Computed values

At the MACE-MPA-0 (machine-learned potential) level, InTlRb2O4 (space group P2/m) (+2% (010) biaxial strain) shows a volume of 17.3 Å³/atom.

At the GGA-PBEsol level, IrCo3GeSi3 (space group R3) shows a volume of 11.6 Å³/atom.

According to TM, ordered Sc0.75In0.25N (space group C2/m) has a volume of 11.8 Å³/atom.

According to rSCAN, RhNb3 (space group Fm-3m) has a volume of 16.7 Å³/atom. In experiments on RhNb3 (Pm-3n), the volume is 16.73 Å³/atom (diffraction).

At the SevenNet-0 (machine-learned potential) level, Zn4Y3LaCa4 (space group Cm) shows a volume of 28.7 Å³/atom.

At the TM level, Sn2Al2SeS3 (space group Fmm2) shows a volume of 23.5 Å³/atom.

At the GGA-PBEsol level, In2Ga3P2Bi3 (space group R3m) shows a volume of 29.0 Å³/atom.

At the HSE06 hybrid DFT level, CoTi2 (space group I4/mmm) (P = 4 GPa) shows a volume of 14.4 Å³/atom. Experimentally, CoTi2 (Fd-3m) at ambient pressure has a volume of 12.70 Å³/atom (diffraction).

According to PET-OMat-S (machine-learned potential), ZnPbSeTe (space group P3m1) has a volume of 33.9 Å³/atom.

According to GGA-PBEsol, Cu2Ni3La (space group P6/mmm) (+1.2% (0001) biaxial strain) has a volume of 14.4 Å³/atom.

According to HSE06 hybrid DFT, Ni2LaZnAs2 (space group P-3m1) has a volume of 16.7 Å³/atom.

According to PET-OMat-S (machine-learned potential), BaP (space group P-6m2) has a volume of 33.9 Å³/atom.

According to GGA-PBEsol, Na2PbS2 (space group P-3m1) has a volume of 23.9 Å³/atom.

At the r2SCAN meta-GGA level, B2Al2N3As (space group Cmm2) shows a volume of 10.3 Å³/atom.

At the HSE06 hybrid DFT level, rock-salt ZnS (space group Fm-3m) shows a volume of 16.4 Å³/atom. In experiments on ZnS (P63mc), the volume is 19.81 Å³/atom (diffraction).

According to HSE06 hybrid DFT, AlTa3C2 MAX phase has a volume of 13.1 Å³/atom. Measurements on it find a volume of 13.32 Å³/atom (293 K, diffraction).